- Zr₄CuLiS₈ (space group I-4m2, No. 119): r2SCAN density of states N(E) averaged over approximately EF ± 0.4 eV 0.375 states/eV per atom
- Mo₃Te₅Se, free-standing 2D crystal: PW91 (remark: doubtful: it includes the strain energy of another functional's geometry) mixing enthalpy ΔH_mix with respect to MoTe₂ and MoSe₂ in the same 2D structure 5.931 meV atom⁻¹
- Si₃CGe₂ (space group Imm2, No. 44): MS2 mean atomic volume 17.0 Å³ per atom
- Li₃As (lithium arsenide) (space group P6/mmm, No. 191), (11-20) slab, 4.5-Å-thick slab: PBE+D3(BJ) E_vac − E_CBM 1.99 eV
- Ti₂ZrHfO₈ (space group Imm2, No. 44), Sb at the Ti position (site 1 of 2), 1 of 6 replaced: r²SCAN+rVV10 (remark: doubtful: it includes the strain energy of another functional's geometry) energy of substitution 6.14 eV
- fluorite-type nickel disilicide, (111) slab, 9.4-Å-thick slab: AM05 density of states N(E) averaged over approximately EF ± 0.2 eV 0.346 states/eV per atom
- CuLaBaBO₅ (space group P4bm, No. 100): r2SCAN density of states N(E) averaged over approximately EF ± 0.4 eV 0.098 states/eV per atom
- SnAlSrH (space group P3m1, No. 156), P at the Sn position, 1 of 9 replaced: LDA (remark: doubtful: it includes the strain energy of another functional's geometry) energy of substitution -0.37 eV
- tetragonal hafnium oxide, (100) slab, 3.6-Å-thick slab: PBE (remark: doubtful: it includes the strain energy of another functional's geometry) specific surface energy 0.84 J m-2
- Ta₂NaKO₆ (space group Pmm2, No. 25): SevenNet-l3i5 (machine-learned potential) mean atomic volume 12.9 Å³ per atom
- NiZrSi₂ (space group Pmn2₁, No. 31), (100) slab, 3.9-Å-thick slab: SevenNet-l3i5 (machine-learned potential) specific surface energy 1.46 J m-2
- FeAlCo₂ (space group P4/mmm, No. 123): PBE (remark: doubtful: the average over energy may be far from the value at the Fermi level itself, and can even change the other way) density of states N(E) averaged over approximately EF ± 0.4 eV 0.500 states/eV per atom, electron spin polarization in an energy window around EF -0.74 %
- SnGe2O6 (space group C2): MACE-MPA-0 (machine-learned potential) isotropic shear modulus μ (Hill approximation) 16.66 GPa, isotropic Young's modulus in the Voigt–Reuss–Hill (VRH) scheme 41.17 GPa, maximum zone-centre phonon frequency ω_max of the modelled cell 803.5 cm-1, energy relative to the composition-weighted average of SnO₂ and GeO₂ in their P3121 forms -11.95 meV atom⁻¹, ν (Hill average) 0.236, isotropic aggregate VP 3.377 km/s
- Cu₂O (cuprous oxide) (space group Pn-3m, No. 224), Mn at the Cu position, 1 of 16 replaced: PBEsol total spin magnetic moment of the cell 4.031 Bohr magnetons, largest single-site spin moment (m_max) 3.763 Bohr magnetons
- rutile-type silica, (001) slab, 4.0-Å-thick slab: PBEsol computed energy band gap 1.99 eV; vs measured: bulk SiO2 (P42/mnm): optical gap = 8.75 eV (single crystal, 290 K, optical absorption threshold)
- AlB2-type HfB2 (space group P6/mmm), neutral Hf vacancy, 24-atom cell: r2SCAN mean outward NN displacement Δr around the defect -0.006 Å, max. displacement of host atoms 0.019 Å
- In2O3 (space group Pbcn), (010) surface, 8.3 Å film: BLYP ionization potential (IP) 5.99 eV; vs measured: In2O3 (Ia-3): ionisation energy = 8.15 eV
- Ba₃P₄ (space group Cc, No. 9), neutral Ba vacancy defect (site 2 of 2), calculated in a cell of 28 atoms: PBEsol (remark: doubtful: the moment doesn't fit the electron count, so bands are partly filled on this k-mesh) computed widest gap in the density of states around EF 0.501 eV, computed highest occupied to lowest unoccupied eigenvalue gap 0.000 eV
- MgZn7O8 (space group P3m1), F substituting for O (site 7 of 8), 1 in 24: PW91 computed highest occupied to lowest unoccupied eigenvalue gap 0.000 eV
- HfSeTe (space group P3m1, No. 156), free-standing 2D crystal, 2 ML: PBE+D3(BJ) workfunction 4.86 eV
- wurtzite magnesium telluride, (10-10) slab, 15.8-Å-thick slab: LAK (remark: doubtful: it includes the strain energy of another functional's geometry) specific surface energy 0.38 J m-2
- CaO (space group I4/mmm), neutral O vacancy, under +3% of biaxial strain in the (001) plane, 32-atom cell, O-rich: PBEsol+D3(BJ) (remark: doubtful: it includes the strain energy of another functional's geometry) energy of formation 6.74 eV
- MnP-type chromium phosphide (space group Pnma, No. 62), (010) slab, 4.5-Å-thick slab: PBE (remark: doubtful) density of states N(E) averaged over approximately EF ± 0.2 eV 1.035 states/eV per atom
- AgLi (space group R-3m, No. 166), Cu at the Li position, 1 of 16 replaced: PET-OMat-S (machine-learned potential) energy of substitution 0.33 eV
- Pt (space group Fm-3m), Ni substituting for Pt, 6.25% Ni: WC density of states N(E) averaged over approximately EF ± 0.4 eV 1.588 states/eV per atom
- CoFe (space group Cmmm): LDA total magnetic moment per atom 2.19 Bohr magnetons per atom; vs measured: CoFe (Pm-3m): saturation moment per atom = 2.5 μB (0 K)
- Ni₂CoFeV₁₂ (space group Fm-3, No. 202): PET-OMat-S (machine-learned potential) mean atomic volume 12.6 Å³ per atom
- SiGeN2O (space group P21): SevenNet-0 (machine-learned potential) isotropic shear modulus μ (Hill approximation) 68.08 GPa, isotropic Young's modulus in the Voigt–Reuss–Hill (VRH) scheme 165.3 GPa, energy relative to the composition-weighted average of Si₂N₂O and Ge₂N₂O in their Cmc21 forms 2.515 meV atom⁻¹, ν (Hill average) 0.214, isotropic aggregate VP 7.172 km/s, transverse acoustic velocity vT in polycrystalline form 4.325 km/s
- InAgAu₃ (space group P3m1, No. 156): PBE mean atomic volume 21.0 Å³ per atom
- L10 FeNi (space group P4/mmm, No. 123), (110) slab, 8.8-Å-thick slab: PBEsol specific surface energy 2.74 J m-2
- ordered Ta₀.₅Nb₀.₅C (space group P-6m2, No. 187): LDA E_f -0.22 eV atom⁻¹
- NiCu (space group Pm-3m), (110) surface, 10.0 Å film: PBE average nearest-neighbor distance 2.434 Å, vertical distance between the film's topmost and bottommost nuclei 8.132 Å, minimum distance between any two atoms 2.410 Å